When MgTa2O6 (P42/mnm) is measured, the band gap is 4.28 eV (absorption edge in optical transmission). Within MS0, MgTa2O6 (magnesium tantalate) [C2/m] is found to have a calculated Eg^dir of 4.903 eV.

cubic cesium zirconium iodide was studied in hybrid DFT (HSE06), where its calculated Eg^dir equals 2.807 eV.

Within hybrid DFT (HSE06), Mg2P3SbSi2 [C2] is found to have a calculated Eg^dir of 1.621 eV and a directionally averaged hole effective mass (harmonic mean) of 0.313 m₀.

CsK2O8P2Sc [P-3m1] (+2.4% uniaxial strain along [11-20]) was studied in DFT-PBEsol, where its calculated Eg^dir equals 4.195 eV.

In experiments on SrTiO3 (I4/mcm), the band gap is 3.26 eV (perovskite, single crystal, 3 K, optical absorption). Within DFT (r2SCAN), tetragonal STO is found to have a calculated Eg^dir of 2.312 eV.

AlBN2 [R3m] (at 3 GPa) was studied in SCAN0, where its calculated Eg^dir equals 6.520 eV.

CsSScSe [R3m] was studied in hybrid DFT (HSE06), where its calculated Eg^dir equals 2.966 eV.

AgCuGeS3SeSr [P1] (at 8 GPa) was studied in hybrid DFT (HSE06) (remark: doubtful: this method may have relaxed the cell to another structure than the given one), where its calculated Eg^dir equals 1.563 eV.

CdHg2Te4Zn [I-4] was studied in SG4 (remark: doubtful: the gap is so narrow that the bands may be crossed or inverted), where its calculated Eg^dir equals 0.077 eV.

In the lab, unstrained ZnS (zincblende, F-43m) shows a band gap of 3.68 eV (300 K). Within optB88-vdW, ZnS [P3m1] (+2.4% biaxial strain in the (0001) plane, other dimensions held) is found to have a calculated Eg^dir of 1.831 eV.

Within vdW-DF3-opt2, Cd5Hg3S8 [P3m1] (-3% biaxial strain in the (0001) plane, other dimensions held) is found to have a calculated Eg^dir of 0.215 eV.

Within HISS, AgHg2InSe4 [I-42m] (-3% biaxial strain in the (001) plane) is found to have a calculated Eg^dir of 0.742 eV, a ΔE vs. the undeformed cell of 8.815 meV per atom and an avg. in-plane stress (+ = tension) of -1.667 GPa.

H4TeY2 [R-3m] was studied in DFT (LDA), where its calculated Eg^dir equals 1.113 eV.

Within SCAN+rVV10, CdInPTe [R3m] (remark: doubtful: the gap is so narrow that the bands may be crossed or inverted) is found to have a calculated Eg^dir of 0.121 eV.

Within r2SCAN+D3(BJ), BaO3Pd [P6_322] (on the lattice of CaPdO3) is found to have a calculated Eg^dir of 2.208 eV.

Within GW (G₀W₀@r2SCAN), GaAl4P3As2 [R3m] is found to have a calculated Eg^dir of 2.843 eV.